First-principles data

Compound	Space group	Case	Theory	Result	experiment
ordered Hf0.5Zr0.5Si	No. 11	-	DFT-PBE	lattice constant a 5.286 Å; unit-cell edge length b 3.801 Å; unit-cell edge length c 6.959 Å; mass per unit volume 7.740 g/cm³; average nearest-neighbour interatomic distance 2.603 Å; cell angle beta (conventional cell) 90.13 °	-
InGaAlP3	P3m1	-	DFT-PBEsol	lattice constant a 3.957 Å; unit-cell edge length c 9.696 Å	-
Ge3Si2C	No. 8	-	DFT-PBEsol	lattice constant a 12.21 Å; unit-cell edge length b 3.620 Å; unit-cell edge length c 5.224 Å; mass per unit volume 4.539 g/cm³; average nearest-neighbour interatomic distance 2.102 Å; cell angle beta (conventional cell) 115.0 °	-
ordered Sn0.5Ge0.5O2	No. 65	substitutional antimony on the tin site, sublattice concentration 1/4	DFT-PBEsol	lattice constant a 6.513 Å; unit-cell edge length b 6.567 Å; unit-cell edge length c 3.077 Å; average nearest-neighbor distance at the 6-coordinate dopant site 2.031 Å; per-atom volume change ΔV/V_0 1.755 %	-
Mg3Zn5O8	Pm	F substituting for O (site 2 of 8), 1 in 16	DFT-PBEsol	lattice constant a 7.697 Å; unit-cell edge length b 3.278 Å; unit-cell edge length c 7.695 Å; average nearest-neighbor distance at the 4-coordinate dopant site 2.175 Å; per-atom volume change ΔV/V_0 2.031 %	-
WMoSe2Te2	No. 187	-	PBE+D3(BJ)	lattice constant a 3.382 Å; unit-cell edge length c 13.18 Å	-
MgSe2	No. 194	substitutional bromine on the selenium site, sublattice concentration 1/16	DFT-r2SCAN	lattice constant a 4.157 Å; unit-cell edge length c 10.03 Å; average nearest-neighbor distance at the doped site 2.711 Å; per-atom volume change ΔV/V_0 1.291 %	-
α-Pt2Si	-	-	DFT-PBE	lattice constant a 3.964 Å; unit-cell edge length c 6.037 Å; mass per unit volume 14.64 g/cm³; average nearest-neighbour interatomic distance 2.491 Å; mean interatomic distance between silicon and its 8 nearest neighbouring atoms 2.491 Å	a = 3.933, c = 5.91 Å, density = 15.196 g/cm³ (α, ZrH2 type, at 34 at.% Si, X-ray density)